Calculated properties

DFT (r2SCAN) gives Ca1 Pd1 Sn2 (Cmcm) a density ρ of 6.443 g/cm3, an average nearest-neighbour interatomic distance of 2.824 angstrom, a unit-cell parameter a of 4.428 angstrom, a unit-cell parameter b of 20.19 angstrom, a c of 4.426 angstrom and an average nearest-neighbor distance at the 15-coordinate Ca site of 3.562 angstrom. Experimentally, it has a = 4.427, b = 11.138, c = 7.456 Å (X-ray diffraction, on the paper's own axes).
DFT (r2SCAN) gives In4 Sc5 Tl1 (P4/mmm) a density ρ of 6.560 g/cm3, an average nearest-neighbour interatomic distance of 3.125 angstrom, a unit-cell parameter a of 3.249 angstrom, a c of 21.30 angstrom and an average nearest-neighbor distance at the 12-coordinate Tl site of 3.190 angstrom.
DFT (r2SCAN) gives IrNTe (P21/c) a density ρ of 11.86 g/cm3, a unit-cell parameter a of 5.805 angstrom, a unit-cell parameter b of 5.680 angstrom, a c of 5.805 angstrom, a lattice parameter β (conventional cell) of 102.3 deg and an average nearest-neighbor distance at the 4-coordinate N site of 2.178 angstrom.
DFT (r2SCAN) gives PtNi2Al4 (R-3m) a density ρ of 6.632 g/cm3, an average nearest-neighbour interatomic distance of 2.425 angstrom, a unit-cell parameter a of 3.715 angstrom, a c of 26.42 angstrom and an average Al-site bond length (first coordination sphere) of 2.623 angstrom.